Simulation summary

Crystal	Symmetry	System	Functional	Remark	Result	lab value
Hf2Zr2CN2	R3m	+1.5% biaxial strain in the (0001) plane, other dimensions held	PBEsol	-	theoretical energy gap 0.00 eV	-
ordered InGa0.5Al0.5O3	Cm	under uniaxial strain of +1.6% in the [010] direction, other dimensions fixed	PET-OMAD-S+D3(BJ) (machine-learned potential)	-	energy difference ΔE with respect to the unstrained lattice 2.100 meV per atom; uniaxial stress (tension positive) 3.626 GPa	-
Cs4As3Cl3	Cm	+1% biaxial strain in the (001) plane	r2SCAN	-	a 10.45 Å; unit-cell parameter b 9.111 Å; unit-cell edge length c 9.497 Å; density 3.348 g/cm^3; ⟨dNN⟩ 3.069 Å; shortest Cl–X distance (X in the first shell) 3.307 Å	-
zinc blende ZnS	-	-0.8% [001] uniaxial strain	PET-OMAD-S (machine-learned potential)	-	lowest optical phonon frequency at Γ (imaginary shown as negative) 278.0 cm-1	-
ordered PbGe2.5Si2.5	P3m1	-	r2SCAN	-	density 5.239 g/cm^3; ⟨dNN⟩ 2.433 Å; a 4.088 Å; unit-cell edge length c 20.10 Å; average nearest-neighbor distance at the 4-coordinate Pb site 2.673 Å	-
Ni2PbO3	Cmmm	-	MACE-MPA-0 (machine-learned potential)	doubtful: it relaxed to a cell whose proportions differ from the given one's by over 8%; without LO-TO splitting	maximum zone-center phonon frequency (no LO-TO splitting) 439 cm-1	-
Cu3Ni2	R-3m	-	SevenNet-l3i5 (machine-learned potential)	-	mean atomic volume 11.4 Å^3/atom	-
Sc2BeP2Se	P-6m2	-	PBEsol	-	average electron effective mass 0.59 m_e	-
magnesium germanium nitride (MgGeN2)	R3m	+2% isotropic strain within the (0001) plane	PET-OMAD-S (machine-learned potential)	-	lowest optical phonon frequency at Γ (imaginary shown as negative) 159.7 cm-1	-
double perovskite Ba2FeMoO6	Fm-3m	+1.5% uniaxial strain along [111]	LDA+U	-	density of states N(E) averaged over approximately EF ± 0.2 eV 0.177 states/eV per atom; spin polarisation in the vicinity of the Fermi level -98.65 %; max. atomic spin moment ms 3.961 Bohr magnetons	unstrained Ba2FeMoO6 (Fm-3m): ordered moment 4.1 μB (for Fe, 10 K, neutron powder diffraction)
Hf2N2O	Cmc21	-	PBEsol	doubtful	formation energy per atom -2.02 eV/atom	-
α-Pd3Nb	-	-	r2SCAN	-	a 3.904 Å; unit-cell edge length c 8.031 Å; density 11.18 g/cm^3; ⟨dNN⟩ 2.761 Å; shortest Nb–X distance (X in the first shell) 2.761 Å; largest Nb–ligand distance in the first coordination shell 2.800 Å	a = 3.87, c = 7.96 Å (diffraction)
Sc2Pt8GaSb	R3m	at 12 GPa	PBEsol	-	volumetric change -6.098 %	-
Ag2LiAs	Fm-3m	-	SevenNet-l3i5 (machine-learned potential)	without LO-TO splitting	maximum zone-center phonon frequency (no LO-TO splitting) 276 cm-1	-
TiMo2ReS8	P-6m2	-	LDA	doubtful	density of states N(E) averaged over approximately EF ± 0.4 eV 0.311 states/eV per atom	-
IrPtNi2Si4	Pm	-	MACE-MPA-0 (machine-learned potential)	without LO-TO splitting	maximum zone-center phonon frequency (no LO-TO splitting) 427 cm-1	-
nickel monoaluminide (NiAl)	R-3m	+1.6% [1-100] uniaxial strain	MEAM (force field)	-	mean atomic volume 12.9 Å^3/atom	unstrained NiAl (Pm-3m): volume 11.96 Å³/atom (diffraction)
ordered Ge0.3Si0.7	Cm	+1% isotropic strain within the (100) plane	PBE	-	a 13.03 Å; unit-cell parameter b 3.968 Å; unit-cell edge length c 9.718 Å; density 3.163 g/cm^3; ⟨dNN⟩ 2.396 Å; shortest Ge–X distance (X in the first shell) 2.432 Å	-
delafossite copper gallium oxide	-	-	PBEsol+U	-	mean atomic volume 11.1 Å^3/atom	volume 11.32 Å³/atom (diffraction)
SnGeTe2	R-3m	+1.6% biaxial strain in the (0001) plane	PET-OMat-S (machine-learned potential)	-	energy difference ΔE with respect to the unstrained lattice 2.990 meV per atom; average of the two in-plane principal stresses (tension taken as positive) 0.954 GPa	-
ZrVW	Imma	-	PET-OMAD-S (machine-learned potential)	-	mean atomic volume 17.0 Å^3/atom	-
NbTi4N5	C2/m	+1% isotropic strain within the (010) plane	r2SCAN	-	mean atomic volume 9.9 Å^3/atom	-
ordered In0.75Ga0.25P	P-43m	-	LDA	-	lowest optical phonon frequency at Γ (imaginary shown as negative) 68.05 cm-1	-
Sn2Si4C5Ge	P3m1	-1% isotropic strain within the (0001) plane	rev-vdW-DF2	-	density of states N(E) averaged over approximately EF ± 0.4 eV 0.159 states/eV per atom; energy difference ΔE with respect to the unstrained lattice 3.470 meV per atom; average of the two in-plane principal stresses (tension taken as positive) -3.963 GPa	-